Q: What does r2SCAN meta-GGA give for aluminum substituting for germanium (Al_Ge) (site 2 of 3) in SiGe5C6 (space group P31m, trigonal) (20% Al substitution)?
A: The cell length a is 5.499 Å, the c lattice constant is 5.564 Å, the average nearest-neighbor distance at the 3-coordinate dopant site is 2.008 Å and the relative change in volume per atom is 0.680 %.

Q: What does DFT (PBE) give for the (010) surface of Ti5C2N3 (space group Immm) (6.4 Å film)?
A: The mean nearest-neighbor separation is 2.081 Å, the film thickness (nucleus to nucleus) is 4.406 Å and the separation of the closest pair of atoms is 1.990 Å.

Q: What does MACE-MPA-0 (machine-learned potential) give for calcium zirconate (CaZrO3) (space group P3m1, trigonal)?
A: The cell volume per atom is 13.0 Å³ per atom.
In the lab, CaZrO3 (Pm-3m) shows a volume of 12.99 Å³/atom (diffraction).

Task: estimate the DFT-LDA result for the (010) surface plane of Li2ScBiS4 (lithium scandium bismuth sulfide) (space group C2/m, monoclinic) (5.7 Å slab).
Answer: EA 4.35 eV

Q: What does rev-vdW-DF2 give for a (100)-oriented film of zirconia (ZrO2) (~7 Å thick)?
A: The ionization energy is 6.09 eV.

Q: What does PBE0@PBE give for the (100) surface of MgSb2O6 (space group P42/mnm) (7.1 Å film)?
A: The computed Eg^dir is 4.270 eV.
When bulk MgSb2O6 (P42/mnm) is measured, the band gap is 4.05 eV (powder, UV-vis diffuse reflectance).

Q: What does DFT (PBE) give for TiCoCu2 intermetallic (space group Pmmm, orthorhombic)?
A: The DOS within ~0.2 eV of EF is 0.641 states/eV per atom, the ⟨vF⟩ is 3.080 10⁵ m/s, the DOS spin polarization near EF is -23.32 % and the largest on-site spin moment is 0.738 μB.

Task: estimate the DFT-LDA result for a neutral ruthenium vacancy (V_Ru) in marcasite-type ruthenium diphosphide (space group Pnnm, orthorhombic) (P-rich case, periodic cell with 24 atoms) (remark: doubtful: it includes the strain energy of another functional's geometry).
Answer: ΔEf 2.55 eV

Task: estimate the r2SCAN meta-GGA result for As substituting for S (site 1 of 2) in Mg2SSe (space group P3m1) (1 in 8).
Answer: cell length a 4.144 Å, c lattice constant 13.28 Å, average nearest-neighbor distance at the 4-coordinate dopant site 2.600 Å and relative change in volume per atom 1.419 %

Task: estimate the r2SCAN meta-GGA result for Ta2NbWAl12 intermetallic (space group Pmmm, orthorhombic).
Answer: DOS within ~0.4 eV of EF 0.210 states/eV per atom

Task: estimate the DFT (PBE) result for a (111)-oriented film of lutetium dihydride (LuH2) (thickness ≈ 14 Å, I substituted for the outermost H).
Answer: work function 3.45 eV

Task: estimate the DFT (PBE) result for the (010) monoclinic hafnium oxide surface (space group P2_1/c, monoclinic) (7.8 Å slab) (remark: doubtful: the cell's symmetry or starting geometry may have kept it from a lower structure).
Answer: EA 2.00 eV
When HfO2 (phase not stated) is measured, the electron affinity is 2.7 eV.

Task: estimate the DFT-LDA result for the (11-20) PbSiGe2 surface (space group R3m, rhombohedral) (6.3 Å slab).
Answer: computed band gap Eg 0.00 eV

Task: estimate the r2SCAN meta-GGA result for RbKSe3 (rubidium potassium selenide) (space group Cm, monoclinic).
Answer: computed band gap Eg 0.89 eV

Q: What does DFT (PBE) give for phosphorus substituting for germanium (P_Ge) in antifluorite magnesium germanide (space group Fm-3m, cubic) (site fraction 1/8)?
A: The ΔE_sub is -0.41 eV.

Q: What does DFT (PBEsol) give for the (001) surface of SrZrO3 (space group Pnma) (5.8 Å film)?
A: The mean nearest-neighbor separation is 2.082 Å, the film thickness (nucleus to nucleus) is 4.720 Å and the separation of the closest pair of atoms is 1.935 Å.